Computed values

RhCuAl2 (space group P4/mmm), +2% biaxial strain in the (001) plane, other dimensions held | PET-OMAD-S (machine-learned potential) (remark: without LO-TO splitting) | highest phonon wavenumber at q = 0 (without LO–TO splitting): 341 cm^-1
monoclinic scandium tantalum oxide (ScTaO4) (space group P21/c, #14), at the lattice parameters of YTaO4 | MS2 (remark: doubtful) | electron effective mass: 0.70 m₀
monoclinic ordered Si0.75Ge0.25O2 (space group C2, #5), +1.12% shear deformation between [010] and [001] | WC | harmonic mean of the directional hole effective masses: 2.359 m₀
cubic Au-Ag-Zn compound AuAgZn2 (space group Fm-3m, #225) | PBEsol | lowest q = 0 optical phonon frequency ν_opt (minus sign if imaginary): 99.89 cm^-1
calcite-type CdCO3 | r2SCAN | harmonic mean of the directional hole effective masses: 1.686 m₀
PbZnS2 (space group P-6m2) | HSE06 | calculated direct gap Eg,dir: 0.998 eV
monoclinic Sn8SSe4Te3 (space group Pm, #6) | HSE06 | calculated direct gap Eg,dir: 1.108 eV
orthorhombic ordered In0.6Al0.4N (space group Imm2, #44) | MACE-MPA-0 (machine-learned potential) | E_form: -0.51 eV atom⁻¹
orthorhombic cobalt molybdenum silicide (CoMoSi4) (space group Cmmm, #65) | r2SCAN | N(E) within ~0.2 eV of EF: 0.396 states/eV per atom | spin polarization near the Fermi level: -11.31 % | maximum spin magnetic moment on a single atom: 1.453 μB
monoclinic HfSi2GeO8 (space group Pm, #6) | r²SCAN+rVV10 (remark: without LO-TO splitting) | highest phonon wavenumber at q = 0 (without LO–TO splitting): 1065 cm^-1
BiSb3Se3Te3, sheet, +2% uniaxial strain in its plane, at right angles to a shortest lattice vector | PBEsol (remark: doubtful) | electron affinity χ: 4.86 eV
trigonal ordered InSe0.75S0.25 (space group P3m1, #156) | PBE+D3(BJ) | volume: 28.2 Å^3/atom
monoclinic molybdenum iron nitride (Mo3FeN4) (space group P2/m, #10) | MACE-MPA-0 (machine-learned potential) | lowest q = 0 optical phonon frequency ν_opt (minus sign if imaginary): 54.52 cm^-1
orthorhombic Ti-Co-Al compound Ti4CoAl7 (space group Pmmm, #47) | r2SCAN (remark: not the ground state) | N(E) within ~0.4 eV of EF: 0.520 states/eV per atom | spin polarization near the Fermi level: -9.56 % | maximum spin magnetic moment on a single atom: 1.689 μB
orthorhombic WMo3S6Se2 (space group Pmm2, #25), +3.6% shear deformation between [100] and [001] | vdW-DF-cx | strain energy per atom: 6.231 meV per atom | stress in shear: 3.006 GPa
monoclinic Pd2Ni6Ge7Si (space group Pm, #6) | SevenNet-0 (machine-learned potential) | B0: 136 GPa
hexagonal Zr-Sn compound Zr5Sn3 (space group P63/mcm, #193) | r2SCAN | E_form: -0.65 eV atom⁻¹ [observed: formation enthalpy -569.6 kJ/mol, or -0.7379 eV/atom (direct synthesis calorimetry)]
GeSb2Se4, 2D slab, uniaxial strain of -2% in the sheet plane, transverse to the shortest primitive vector | r2SCAN (remark: doubtful) | ionization energy: 4.89 eV
rhombohedral ZrVCSi (space group R3m, #160) | AM05 (remark: doubtful: it includes the strain energy of another functional's geometry) | E_form: -0.52 eV atom⁻¹
tetragonal titanium oxide (TiO2) (space group I41/amd, #141), at the lattice parameters of HfO2 | PBE (remark: without LO-TO splitting) | highest phonon wavenumber at q = 0 (without LO–TO splitting): 464 cm^-1 [observed: unstrained TiO2 (rutile, P42/mnm): highest zone-centre phonon 826 cm⁻¹ (single crystal, B2g mode)]
MoSe2, sheet, +1% biaxial strain in its plane | CHGNet 0.3.0 (machine-learned potential) | lowest q = 0 optical phonon frequency ν_opt (minus sign if imaginary): 117.1 cm^-1
tetragonal Na2CaOF2 (space group P4/mmm, #123), under biaxial strain of -0.5% in the (001) plane | PBEsol | volume: 16.3 Å^3/atom
rhombohedral Zn7Se2Te5 (space group R3m, #160) | PBE | electron effective mass: 0.08 m₀
cubic Nb-W compound NbW (space group Pm-3m, #221) | PBE | N(E) within ~0.2 eV of EF: 0.628 states/eV per atom | energy difference ΔE with respect to the P21/m phase: 8.21 meV per atom
tetragonal Co-Fe-Pt-Ni compound CoFePt3Ni3 (space group P-4m2, #115) | PBE | N(E) within ~0.2 eV of EF: 1.149 states/eV per atom | spin polarization near the Fermi level: -67.84 % | maximum spin magnetic moment on a single atom: 3.030 μB
monoclinic Zr2N2O (space group P21/m, #11), input structure in space group P-1 | SevenNet-l3i5 (machine-learned potential) | E_form: -1.99 eV atom⁻¹
tetragonal bismuth cadmium sulfide (Bi2CdS4) (space group I-42d, #122) | HSE06 | calculated Eg: 1.53 eV
TiNi4As2 (space group P42/mnm), +3% uniaxial strain along [110], other dimensions held | PBE | N(E) within ~0.4 eV of EF: 0.909 states/eV per atom | strain energy per atom: 8.200 meV per atom | uniaxial stress (+ tensile, − compressive): 6.206 GPa
monoclinic lanthanum scandium aluminum oxide (La2ScAlO6) (space group C2/m, #12) | PBEsol | harmonic mean of the directional hole effective masses: 1.415 m₀
1T-SnSe2 (space group P-3m1, #164) | LDA | volume: 24.5 Å^3/atom [observed: volume 25.74 Å³/atom (diffraction)]
orthorhombic barium strontium hafnium oxide (BaSrHf2O6) (space group Pmm2, #25), under biaxial strain of +3% in the (100) plane | r2SCAN | electron effective mass: 0.57 m₀
trigonal ScGe2SbTe5 (space group P3m1, #156) | PBE (remark: doubtful: it includes the strain energy of another functional's geometry) | E_form: -0.40 eV atom⁻¹